With HSE06, we obtain for the (10-10) face of Sc₃ZnN in R-3c, rhombohedral (5.3 Å thick) a theoretical band gap of 0.00 eV.
With evGW0@r2SCAN, we obtain for Ti₂NiPtGe₂ in P-4m2, tetragonal a theoretical band gap of 0.81 eV.
Calculations on Bi₂Se₂Te in R3m, rhombohedral with evGW0@PBEsol yield a theoretical band gap of 0.66 eV. As measured, Bi2Se2Te (alloy, R-3m) has a band gap of 0.25 eV (ARPES at 10-80 K).
Calculations on LiAlSnSe₄ in Imma, orthorhombic with HSE06 yield a theoretical band gap of 1.03 eV.
With r²SCAN, we obtain for the (100) face of Mg₂LaZn₂ in I4/mmm, tetragonal (8.6 Å thick) a theoretical band gap of 0.00 eV.
Calculations on ZrNi₂Cu₃ in Cmmm, orthorhombic with mBEEF yield a theoretical band gap of 0.00 eV.
With HSEsol, we obtain for a sheet of Hf3S3Se2Te in R3 (2 layers) a theoretical band gap of 1.05 eV.
Calculations on a sheet of In5Ga3Te2Se6 in Cm (2 layers) with HSE06+D3 yield a theoretical band gap of 1.86 eV.